Compound & Symmetry & Theory & Result & expt. \\
\hline
MnNi & P4/mmm & vdW-DF3-opt2 & unit cell dimension a 2.520 Å; cell parameter along the c axis 3.566 Å & a = 2.6, c = 3.55 Å (L1_0, small primitive tetragonal cell) \\
α-BiB$_{3}$O$_{6}$ & - & PBE+D3 & unit cell dimension a 7.124 Å; b 5.090 Å; cell parameter along the c axis 6.572 Å; angle between the a and c axes 105.14 degrees & a = 7.12, b = 4.995, c = 6.508 Å (four-circle X-ray diffraction, on the paper's own axes) \\
chalcopyrite AgInS$_{2}$ & - & rev-vdW-DF2 & volume per atom 24.7 Å3/atom & volume = 24.16 Å³/atom (diffraction) \\
permingeatite (Cu$_{3}$SbSe$_{4}$) & - & DFT-PBE & polycrystalline shear modulus G 20.4 GPa; isotropic modulus of elasticity E 54.7 GPa; effective isotropic Poisson ratio 0.344; c$_{11}$ 76.7 GPa; c$_{12}$ 49.8 GPa; c$_{13}$ 49.4 GPa & shear modulus = 19 GPa (298 K), Young's modulus = 53 GPa (298 K), Poisson's ratio = 0.3 (polycrystal, 96.6% dense, 295 K, from measured sound velocities) \\